First-principles data

ZnSnGe2O7 [C2] by GGA-PBEsol → formation energy -1.63 eV per atom
SrHfH6 [R-3m] by revPBE (remark: doubtful: it includes the strain energy of another functional's geometry) → formation energy -0.13 eV per atom
B5N2As3 [Imm2] by GGA-PBE → formation energy 0.02 eV per atom
In2GaSb3 [C222] by GGA-PBE → formation energy -0.13 eV per atom
PtAg4 [Im-3m] by GGA-PBE (remark: doubtful: it includes the strain energy of another functional's geometry) → formation energy 0.39 eV per atom
IrMoO5 [Amm2] by GGA-PBE (remark: doubtful: it includes the strain energy of another functional's geometry) → formation energy -1.30 eV per atom
Ti2PtAu [P4/mmm] by RPBE → formation energy -0.61 eV per atom
B2 silver bromide by r²SCAN → formation energy -0.37 eV per atom [observed: AgBr (Fm-3m): formation enthalpy = -100.37 kJ/mol (298 K)]
ScInO3 [Pm-3m] by GGA-PBEsol → formation energy -1.85 eV per atom
ordered TiS0.5Se1.5, 2D form by GGA-PBEsol → formation energy -1.18 eV per atom
Zr5CN4 [I4/m] by r²SCAN (remark: doubtful) → formation energy -1.84 eV per atom
FePt (iron platinum) [Pm-3m] by GGA-PBEsol → formation energy -0.01 eV per atom [observed: FePt (P4/mmm): formation enthalpy = -45.9 kJ/mol (give or take 0.02)]
ordered Zr0.25Hf0.75Si2 [Amm2] by GGA-PBE → formation energy -0.59 eV per atom
ZnCdSnO3 [P4mm] by rev-vdW-DF2 → formation energy -1.09 eV per atom
ordered Ga0.25In0.75N [P-43m] by GGA-PBE → formation energy 0.02 eV per atom
GeC (germanium carbide) [P63/mmc] by rev-vdW-DF2 → formation energy 0.84 eV per atom
ScBN2 [Pmn21] by GGA-PBEsol → formation energy -1.35 eV per atom
K3Na3MnO4 [P63mc] by PBE+U → formation energy -1.46 eV per atom
RuCu2Al6 [I4/mmm] by LDA → formation energy -0.24 eV per atom
ordered Sc0.75In0.25N [Pm-3m] by GGA-PBE (remark: doubtful: it includes the strain energy of another functional's geometry) → formation energy -1.54 eV per atom
SiSe2 [Pa-3] by PET-OMat-S (machine-learned potential) (remark: doubtful: it includes the strain energy of another functional's geometry) → formation energy 0.03 eV per atom [observed: SiSe2 (Ibam): formation enthalpy = -180 kJ/mol (298 K, thermochemical tables)]
KBiHf2O6 [P4/mmm] by GGA-PBE (remark: doubtful: it includes the strain energy of another functional's geometry) → formation energy -2.60 eV per atom
ZrSi2O6 [C222] by MACE-MPA-0+D3(BJ) (machine-learned potential) → formation energy -3.00 eV per atom
In4N3F3 [C2] by SevenNet-0 (machine-learned potential) → formation energy -0.83 eV per atom
γ-Si3N4 [Fd-3m] by PET-MAD-S 1.6+D3(BJ) (machine-learned potential) → formation energy -1.23 eV per atom [observed: formation enthalpy = -776 kJ/mol (powder, oxide melt drop solution calorimetry)]
ZnSO4 (zinc sulphate) [Pnma] by PBE+D3(BJ) (remark: doubtful: it includes the strain energy of another functional's geometry) → formation energy -1.43 eV per atom [observed: formation enthalpy = -983 kJ/mol (powder, standard thermochemical table)]
Ba2FeTaO6 (barium iron tantalate) [P4/mmm] by GGA-PBE (remark: not the ground state) → formation energy -2.55 eV per atom
FeNiI4 [C2/m] by PET-OMat-S (machine-learned potential) (remark: doubtful: it includes the strain energy of another functional's geometry) → formation energy -0.22 eV per atom
Ge3C [P3m1] by r²SCAN (remark: doubtful: it includes the strain energy of another functional's geometry) → formation energy 0.55 eV per atom
orthorhombic perovskite sodium magnesium fluoride by r²SCAN → formation energy -3.51 eV per atom [observed: formation enthalpy = -1702 kJ/mol (powder, 298 K, precipitation calorimetry)]
Ba2TiPbO6 [P4/mmm] by RPBE (remark: doubtful: it includes the strain energy of another functional's geometry) → formation energy -2.26 eV per atom
LiPb2C4 [Amm2] by GGA-PBE → formation energy 0.64 eV per atom